Computed values

Formula; Symmetry; Functional; Result; experiment
FeTi2Ge2; C2/m; r2SCAN; "plasma energy 1.99 eV; RMS Fermi velocity 2.17 ×10⁵ m/s; resistivity–mean free path product (ρλ) 29.4 ×10⁻¹⁶ Ω m²; minimum plasma energy ħω_p 1.78 eV; max. plasma freq. 2.10 eV; ρλ product along the best axis 26.6 ×10⁻¹⁶ Ω m²"; -
Ir2La3Si4; C2/m; r2SCAN; enthalpy of formation -0.96 eV atom⁻¹; -
YZrCo2Al; Imm2; r2SCAN; "smallest cobalt–cobalt separation d_min 2.26 Å; minimum Co–Al interatomic distance 2.56 Å; minimum Y–Co interatomic distance 2.76 Å; minimum Zr–Co interatomic distance 2.79 Å"; -
InAu2Ba2; P4/mbm; r2SCAN; "Re(ε) at 633 nm -1.1; ε_2 at 633 nm 9.2"; -
CmIr2P2; P4/nmm; r2SCAN; Cm spin moment magnitude (with SOC) 6.63 Bohr magnetons; -
C6H6N2O2; P2_1/c; r²SCAN+rVV10; atomic volume 9.2 Å^3/atom; volume = 10.03 Å³/atom (298 K, diffraction)
Pd8Mg2As; P4/mmm; r2SCAN; N(E_F) 0.51 per eV per atom; -
Mn2TbBaO5; P4/nmm; r²SCAN+U; "⟨V_Bader⟩(Ba) 22.3 Å3; ⟨V_Bader⟩(Tb) 13.4 Å3; ⟨V_Bader⟩(Mn) 9.4 Å3; ⟨V_Bader⟩(O) 12.7 Å3"; -
stannite copper manganese tin sulfide; -; r2SCAN; energy separation to the next valence band of the same spin 0.01 eV; -
Ca2InGe; Amm2; r2SCAN; atomic volume 27.8 Å^3/atom; -
In12AgSr4; Im-3m; r2SCAN; "silver 4d occupation number per atom 9.7; centroid of the occupied Ag 4d PDOS (E_F = 0) -5.14 eV; indium 5s occupation number per atom 1.3; centroid of the occupied In 5s PDOS (E_F = 0) -5.06 eV; indium 5p occupation number per atom 2.2; centroid of the occupied In 5p PDOS (E_F = 0) -2.41 eV"; -
DyBaRbBr6; P-31c; r²SCAN+rVV10; "⟨V_Bader⟩(Rb) 29.6 Å3; ⟨V_Bader⟩(Ba) 29.0 Å3; ⟨V_Bader⟩(Dy) 15.9 Å3; ⟨V_Bader⟩(Br) 44.8 Å3"; -
HoDy2K3S6; C2/m; r²SCAN+rVV10; atomic volume 25.3 Å^3/atom; -
V7Ta3Si6; P-62m; r2SCAN; "Fermi-level density of states g(E_F) in the presence of SOC 0.54 per eV per atom; binding energy per atom relative to free atoms (SOC included) 5.81 eV atom⁻¹"; -
Y2LaCaTe4; P2/m; r²SCAN+rVV10; "average Bader charge of Ca 1.41 e; average Bader charge of La 1.46 e; average Bader charge of Y 1.67 e; average Bader charge of Te -1.55 e"; -
VUCsCl6; P312; r²SCAN+U+rVV10 shifted to the HSE06 gap; "photon energy hν at the 1 per micron onset of direct absorption 3.13 eV; calculated absorption edge offset above E_g 0.01 eV; photon energy hν at the 10 per micron onset of direct absorption 3.74 eV; absorption coefficient at 589 nm from direct transitions 0.00 per μm; η_max of an ideal 0.5 μm thick solar cell (direct transitions only) 2.5 %"; -